DFT-r2SCAN run on GaSr3O2 (Pmmn, no. 59) finished: V/N = 21 Å³ per atom
DFT-r2SCAN run on Fe2MgSr (I4/mmm, no. 139) finished: V/N = 25 Å³ per atom
DFT-r2SCAN run on sillimanite (Al2SiO5) finished: V/N = 10 Å³ per atom; vs experiment: volume = 10.37 Å³/atom (diffraction)
r²SCAN+rVV10 run on Fe3Sb2 (C2/m) finished: V/N = 19 Å³ per atom